## TiAl2SrO6 (C2/c)
HSE06 results
calculated least direct gap: 5.88 eV
calculated band gap with spin-orbit coupling: 5.80 eV

## ilmenite-type KSbO3
HSE06 results
calculated least direct gap: 4.84 eV
calculated band gap with spin-orbit coupling: 4.64 eV
calculated least direct gap with spin-orbit coupling: 4.83 eV

## TaCsS3 (P6_3mc)
HSE06 results
calculated least direct gap: 1.06 eV
calculated band gap with spin-orbit coupling: 1.06 eV
calculated least direct gap with spin-orbit coupling: 1.06 eV

## CaTiSb(PO4)3 (R3c)
HSE06 results
calculated least direct gap: 3.65 eV
calculated band gap with spin-orbit coupling: 3.64 eV
calculated least direct gap with spin-orbit coupling: 3.64 eV

## KBrCl6 (C2/m)
r²SCAN+rVV10 results
calculated least direct gap: 2.18 eV

## Na2KSbCl6 (R3)
HSE06 results
calculated least direct gap: 4.51 eV
calculated band gap with spin-orbit coupling: 4.31 eV
calculated least direct gap with spin-orbit coupling: 4.31 eV

## Li3YSc2Se6 (C2/m)
HSE06 results
calculated least direct gap: 2.76 eV
calculated band gap with spin-orbit coupling: 2.02 eV
calculated least direct gap with spin-orbit coupling: 2.73 eV

## MnSe2O5 (C2/c)
HSE06 results
calculated least direct gap: 3.77 eV

## Zn3LaP3 (Pnma)
HSE06 results
calculated least direct gap: 0.73 eV
calculated band gap with spin-orbit coupling: 0.54 eV
experiment: Zn3LaP3 (hexagonal ScAl3C3-type, P63/mmc): band gap = 0.4 eV (powder, UV-Vis diffuse reflectance)

## ErCs3F6 (C2/m)
r²SCAN results
remark: 4f levels left out
calculated least direct gap: 7.08 eV

## PaCeBa2O6 (Fm-3m)
HSE06 results
calculated least direct gap: 2.34 eV

## SnZnBi2O6 (P2_1/c)
HSE06 results
calculated least direct gap: 4.13 eV
calculated band gap with spin-orbit coupling: 3.52 eV
calculated least direct gap with spin-orbit coupling: 3.62 eV

## V(SO4)F3 (Pbcn)
r²SCAN+rVV10 results
calculated least direct gap: 1.10 eV

## Al4InAgSe8 (C2)
HSE06 results
calculated least direct gap: 1.77 eV
calculated band gap with spin-orbit coupling: 1.73 eV

## AsTeS3 (P2_1/c)
HSE06 results
calculated least direct gap: 0.44 eV
calculated band gap with spin-orbit coupling: 0.45 eV
calculated least direct gap with spin-orbit coupling: 0.45 eV

## Co2SiO4 (Fd-3m)
HSE06 results
calculated least direct gap: 3.63 eV